Crystal & Symmetry & Case & lab value & Method & Calculated largest energy gap near the Fermi level [eV] & Calculated energy separation between the highest filled and lowest empty states [eV] \\
\hline
tetragonal bismuth oxyiodide & - & Sn_Bi center, 1 of 8 replaced & undoped BiOI (tetragonal, P4/nmm): band gap = 1.9 eV (powder, UV-vis diffuse reflectance) & rev-vdW-DF2 & 0.996 & 0.000 \\
LiYSe2 & R-3m & Zr substituting for Y, 14.3% Zr & - & mBJ & 1.900 & 0.000 \\